Simulation summary

According to r²SCAN with independent particles and HSE06's gap, where absorption reaches 1 per μm, Ga2TeSe2 (space group I4_1md, #109) (remark: by direct transitions alone, 0.32 eV above the indirect gap) has an absorption onset (α = 1 μm⁻¹) of 2.83 eV.
According to DFT (r2SCAN), wolframite-type GaTaO4 (space group P2/c) has a theoretical E_gap of 4.09 eV. Experiment gives it a band gap of 4.61 eV (powder, diffuse reflectance).
At the the bands' velocities (r²SCAN, with PBEsol's spin-orbit correction) level, LuPdGa2 (space group Cmcm, #63) shows an unscreened plasma frequency ωp from the r²SCAN functional of 4.67 eV.
According to DFT (r2SCAN), Mg2Cd3TeS4 (space group I-4m2) has a largest eigenvalue of κ_lat (r2SCAN, phonon BTE, T = 300 K) of 5.49 W/m·K.
At the DFT (r2SCAN) level, Ga7BN8 (space group Cm) shows a static k value of 10.5.
At the DFT (r2SCAN) level, Mg2VO3 (space group I4/mmm) (temperature: 300) shows a four-phonon scattering rate of heat-carrying phonons normalized to their total rate at 300 K (Boltzmann equation, r2SCAN functional) of 7.9 % and a phonon MFP at 50% of cumulative κL at 300 K from the Boltzmann transport equation with r2SCAN of 32.5 nm.
According to r²SCAN, from the Fermi surface, MoPt3 (space group Pmmn, #59) has an average Drude plasma frequency of 3.90 eV.
At the DFT (PBEsol) level, Y6GaSi2 (space group P-62m, #189) shows a crystallographic density Dx of 4.95 g/cm^3, an energy relative to the most stable decomposition products of 80 meV per atom and a total DOS at the Fermi energy of 1.46 per eV per atom.